formula & space group & system & theory & remark & result & observed \\
\hline
SnSi$_{2}$Ge$_{3}$ & P3m1, trigonal & - & DFT (PBE) & doubtful & density of states within about 0.2 eV of the Fermi level 0.047 states/eV per atom & - \\
ZrTi$_{2}$Si$_{2}$Ge & Cmmm, orthorhombic & under uniaxial strain of +1.5% in the [100] direction & DFT-LDA & - & density of states within about 0.2 eV of the Fermi level 0.574 states/eV per atom & - \\
diamond-cubic tin & - & at a pressure of 3 GPa & optB88-vdW & - & density of states within about 0.2 eV of the Fermi level 0.056 states/eV per atom & - \\
MoRuGe2 & P21 & - & DFT-LDA & - & density of states within about 0.2 eV of the Fermi level 0.639 states/eV per atom & - \\
Sc$_{2}$GaBi$_{3}$ & P$\bar{6}$m2, hexagonal & - & r2SCAN meta-GGA & - & density of states within about 0.2 eV of the Fermi level 0.618 states/eV per atom & - \\
Co$_{2}$PtNiSi$_{4}$ & Pm, monoclinic & at a pressure of 3 GPa & DFT (PBEsol) & - & density of states within about 0.2 eV of the Fermi level 0.293 states/eV per atom & - \\
Ni3Fe & R-3m & - & revTPSS & - & density of states within about 0.2 eV of the Fermi level 1.078 states/eV per atom; mean Fermi velocity 2.962 10⁵ m/s; spin polarisation near the Fermi level -69.33 %; largest spin moment on one atom 2.524 μB & Ni3Fe (Cu3Au type, Pm-3m): ordered moment = 2.97 μB (for Fe, ordered, neutron diffraction) \\
NbWSe$_{3}$S & - & ultrathin sheet & GFN1-xTB (tight binding) & - & density of states within about 0.2 eV of the Fermi level 0.711 states/eV per atom & - \\
LiVNBr & P$\bar{6}$m2, hexagonal & lattice parameters set to LiVNCl values & PBE+D3(BJ) & - & density of states within about 0.2 eV of the Fermi level 0.406 states/eV per atom; spin polarisation near the Fermi level -4.75 %; largest spin moment on one atom 0.760 μB & - \\
Ta$_{2}$MoSi$_{6}$ & I4/mmm, tetragonal & - & r2SCAN meta-GGA & - & density of states within about 0.2 eV of the Fermi level 0.211 states/eV per atom & - \\
copper monoselenide & P4/nmm, tetragonal & (001) biaxial strain, ε = +2.4% & PBE+SOC & - & density of states within about 0.2 eV of the Fermi level 0.734 states/eV per atom & - \\
C40 NbSi2 & P6422 & - & r2SCAN meta-GGA & - & density of states within about 0.2 eV of the Fermi level 0.362 states/eV per atom & - \\
La$_{3}$Ni$_{2}$B$_{2}$N$_{3}$ & I4/mmm, tetragonal & (001) biaxial strain, ε = -1.2% & rSCAN & - & density of states within about 0.2 eV of the Fermi level 0.387 states/eV per atom & - \\
monoclinic Ti$_2$I$_3$Br$_3$ & Pm, no. 6 & - & DFT-LDA & doubtful & density of states within about 0.2 eV of the Fermi level 0.653 states/eV per atom & - \\
Hg$_{3}$SeTe$_{2}$ & P$\bar{3}$m1, trigonal & - & DFT (PBE) & doubtful & density of states within about 0.2 eV of the Fermi level 0.515 states/eV per atom & - \\
L12 PdCu3 & Pm-3m & - & revPBE & - & density of states within about 0.2 eV of the Fermi level 0.379 states/eV per atom; mean Fermi velocity 6.252 10⁵ m/s & - \\
Sr$_{2}$CuO$_{2}$I$_{2}$ & - & ultrathin sheet, biaxial in-plane strain ε = +0.5% & DFT (PBEsol) & doubtful & density of states within about 0.2 eV of the Fermi level 0.186 states/eV per atom & - \\
V$_{3}$PdCu$_{3}$Mg & P4mm, tetragonal & - & DFT-LDA & - & density of states within about 0.2 eV of the Fermi level 0.585 states/eV per atom & - \\
Sb$_{2}$GaP$_{2}$As & P3m1, trigonal & lattice parameters set to In$_{2}$GaP$_{2}$As values & WC & - & density of states within about 0.2 eV of the Fermi level 0.417 states/eV per atom & - \\
iron monoaluminide & Pm$\bar{3}$m, cubic & under uniaxial strain of +1% in the [001] direction & DFT (PBEsol) & - & density of states within about 0.2 eV of the Fermi level 1.077 states/eV per atom; mean Fermi velocity 3.179 10⁵ m/s; spin polarisation near the Fermi level -72.92 %; largest spin moment on one atom 0.735 μB; energy relative to the unstrained cell 0.694 meV/atom; uniaxial stress, positive in tension 1.852 GPa & unstrained FeAl (Pm-3m): ordered moment = 0 μB (for Fe) \\
C16 Zr$_{2}$Ni & I4/mcm, tetragonal & +3% biaxial (100) strain at constant perpendicular cell length & r2SCAN meta-GGA & - & density of states within about 0.2 eV of the Fermi level 1.000 states/eV per atom; energy relative to the unstrained cell 23.44 meV/atom; mean in-plane stress, positive in tension 6.492 GPa & - \\
Ru$_{2}$N & R$\bar{3}$m, rhombohedral & under +1.8% shear between [0001] and [1$\bar{1}$00] & DFT (PBE) & - & density of states within about 0.2 eV of the Fermi level 1.089 states/eV per atom; mean Fermi velocity 4.245 10⁵ m/s; energy relative to the unstrained cell 0.453 meV/atom; shear stress 0.723 GPa & - \\
Hf4PtSi3 & Pm & - & DFT (PBEsol) & - & density of states within about 0.2 eV of the Fermi level 0.581 states/eV per atom & - \\
K$_{2}$Sn$_{2}$H$_{5}$Br & P4/mmm, tetragonal & at a pressure of 1 GPa & r2SCAN meta-GGA & doubtful & density of states within about 0.2 eV of the Fermi level 0.057 states/eV per atom & - \\